Computed values

trigonal ordered In0.5Ga0.5N (space group P3m1), -2.4% biaxial strain in the (0001) plane by DFT-PBEsol (remark: doubtful: the gap is so narrow that the bands may be crossed or inverted) → calculated band gap 0.11 eV; vs experimental value: In0.5Ga0.5N (alloy, wurtzite, P63mc): band gap 1.75 eV (film, 295 K, optical absorption)
Au3Al2GaSe6 (space group Cm) by MS2 → calculated band gap 0.00 eV